{"formula": "Ag2HgGeSe3Te", "sg": "Cm, no. 8", "case": "at 4 GPa", "xc": "PET-OMAD-S+D3(BJ) (machine-learned potential)", "remark": "without LO-TO splitting", "highest zone-center phonon frequency [cm-1]": 307}
{"formula": "NbCo2Cu", "sg": "Fm-3m", "case": "on the lattice of NbCo2Al", "xc": "DFT-PBEsol", "remark": "without LO-TO splitting", "highest zone-center phonon frequency [cm-1]": 220}
{"formula": "ZnNi2Sb (zinc nickel antimonide)", "sg": "Fm-3m, no. 225", "xc": "hybrid DFT (HSE06)", "remark": "without LO-TO splitting", "highest zone-center phonon frequency [cm-1]": 176}
{"formula": "Sr2Fe2OSe2F2", "sg": "I4/mmm", "case": "at 12 GPa", "xc": "PET-OMat-S (machine-learned potential)", "remark": "without LO-TO splitting", "highest zone-center phonon frequency [cm-1]": 544}
{"formula": "L12-ordered CrPt3", "xc": "DFT (LDA)", "remark": "without LO-TO splitting", "highest zone-center phonon frequency [cm-1]": 209}
{"formula": "Sr2Cu3O5 (strontium copper oxide)", "sg": "Cmmm, no. 65", "xc": "DFT-PBEsol", "remark": "without LO-TO splitting", "highest zone-center phonon frequency [cm-1]": 573}
{"formula": "monoclinic ZrO2", "sg": "P21/c", "experiment": "highest zone-centre phonon 757 cm⁻¹ (monoclinic, highest Raman-active mode, Raman spectroscopy)", "xc": "DFT-PBEsol", "remark": "without LO-TO splitting", "highest zone-center phonon frequency [cm-1]": 738}
{"formula": "Fr2CdH4 (francium cadmium hydride)", "sg": "I4/mmm, no. 139", "case": "shear strain of +3.6% between the [001] and [110] directions", "xc": "DFT (r2SCAN)", "remark": "without LO-TO splitting", "highest zone-center phonon frequency [cm-1]": 1095}
{"formula": "KTlPb2Cl6 (potassium thallium lead chloride)", "sg": "R3, no. 146", "xc": "PET-MAD-S 1.6 (machine-learned potential)", "remark": "without LO-TO splitting", "highest zone-center phonon frequency [cm-1]": 244}
{"formula": "MgLu2O4 (magnesium lutetium oxide)", "sg": "Imma, no. 74", "xc": "DFT-PBEsol", "remark": "without LO-TO splitting", "highest zone-center phonon frequency [cm-1]": 669}
{"formula": "L12 MnNi3", "sg": "Pm-3m", "case": "+1% uniaxial strain along [001]", "xc": "MEAM (force field)", "remark": "without LO-TO splitting", "highest zone-center phonon frequency [cm-1]": 318}
{"formula": "B11 TiAg", "sg": "P4/nmm", "xc": "DFT-PBEsol", "remark": "without LO-TO splitting", "highest zone-center phonon frequency [cm-1]": 307}
{"formula": "AgGaGeSe4", "sg": "I-4, no. 82", "case": "uniaxial [100] strain of +2.4%", "xc": "DFT (r2SCAN)", "remark": "without LO-TO splitting", "highest zone-center phonon frequency [cm-1]": 271}
{"formula": "rhombohedral ZnIn2S4", "sg": "R3m", "case": "+1.5% biaxial strain in the (0001) plane", "xc": "PET-OMAD-S+D3(BJ) (machine-learned potential)", "remark": "without LO-TO splitting", "highest zone-center phonon frequency [cm-1]": 363}
{"formula": "orthorhombic vanadia", "sg": "Pmmn, no. 59", "case": "+3% (100) biaxial strain", "experiment": "unstrained V2O5 (layered V2O5 (PDF 41-1426), Pmmn): highest zone-centre phonon 996 cm⁻¹ (powder, operando Raman spectroscopy)", "xc": "DFT-PBEsol", "remark": "without LO-TO splitting", "highest zone-center phonon frequency [cm-1]": 1038}
{"formula": "NaCaP (sodium calcium phosphide)", "sg": "F-43m, no. 216", "xc": "DFT (LDA)", "remark": "without LO-TO splitting", "highest zone-center phonon frequency [cm-1]": 246}
{"formula": "intermetallic HfTi4Mn", "sg": "C2/m, no. 12", "case": "-2.4% (001) biaxial strain", "xc": "DFT (r2SCAN)", "remark": "without LO-TO splitting", "highest zone-center phonon frequency [cm-1]": 315}
{"formula": "Na2ThAs2", "sg": "P-3m1", "case": "+2.4% biaxial strain in the (11-20) plane", "xc": "PET-OMat-S (machine-learned potential)", "remark": "without LO-TO splitting", "highest zone-center phonon frequency [cm-1]": 183}
{"formula": "Fe5SiAs", "sg": "P4/mmm", "case": "-2% biaxial strain in the (001) plane", "xc": "DFT-PBEsol", "remark": "without LO-TO splitting", "highest zone-center phonon frequency [cm-1]": 338}
{"formula": "α-tin(II) sulfide", "sg": "Pnma, no. 62", "case": "uniaxial [001] strain of +1%", "xc": "DFT (r2SCAN)", "remark": "without LO-TO splitting", "highest zone-center phonon frequency [cm-1]": 296}
{"formula": "ordered Cd0.4Zn0.6O", "sg": "Imm2, no. 44", "xc": "DFT-PBEsol", "remark": "without LO-TO splitting", "highest zone-center phonon frequency [cm-1]": 525}
{"formula": "intermetallic Ta2VMo2", "sg": "R-3m, no. 166", "xc": "hybrid DFT (HSE06)", "remark": "without LO-TO splitting", "highest zone-center phonon frequency [cm-1]": 234}
{"formula": "KZnSb", "sg": "P4/nmm", "xc": "DFT-PBEsol", "remark": "without LO-TO splitting", "highest zone-center phonon frequency [cm-1]": 176}
{"formula": "Hg2Zn4S3Te3", "sg": "P3m1, no. 156", "xc": "DFT-PBEsol", "remark": "without LO-TO splitting", "highest zone-center phonon frequency [cm-1]": 318}
{"formula": "intermetallic Ti3WIr2", "sg": "P4/mmm, no. 123", "xc": "MACE-MPA-0 (machine-learned potential)", "remark": "without LO-TO splitting", "highest zone-center phonon frequency [cm-1]": 269}
{"formula": "intermetallic RuPt", "sg": "Pm-3m, no. 221", "xc": "DFT-PBEsol", "remark": "without LO-TO splitting", "highest zone-center phonon frequency [cm-1]": 172}
{"formula": "tetragonal scheelite BiVO4", "sg": "I41/a", "case": "+1% biaxial strain in the (001) plane", "experiment": "unstrained BiVO4 (C2/c): highest zone-centre phonon 820 cm⁻¹ (powder, symmetric V-O stretching, Raman-active modes only, Raman spectroscopy)", "xc": "DFT-PBEsol", "remark": "without LO-TO splitting", "highest zone-center phonon frequency [cm-1]": 802}
{"formula": "K4HClBr2", "sg": "P2/m, no. 10", "case": "+1.5% (001) biaxial strain", "xc": "DFT (r2SCAN)", "remark": "without LO-TO splitting", "highest zone-center phonon frequency [cm-1]": 476}
{"formula": "MgZn2SSe2", "sg": "P3m1", "xc": "PET-OMat-S (machine-learned potential)", "remark": "without LO-TO splitting", "highest zone-center phonon frequency [cm-1]": 286}
{"formula": "InGaS2", "sg": "P3m1", "xc": "DFT (LDA)", "remark": "without LO-TO splitting", "highest zone-center phonon frequency [cm-1]": 330}
{"formula": "YCo3B2", "sg": "P6/mmm", "case": "at 20 GPa", "xc": "DFT (r2SCAN)", "remark": "without LO-TO splitting", "highest zone-center phonon frequency [cm-1]": 696}
{"formula": "chalcopyrite magnesium silicon arsenide", "xc": "DFT (r2SCAN)", "remark": "without LO-TO splitting", "highest zone-center phonon frequency [cm-1]": 393}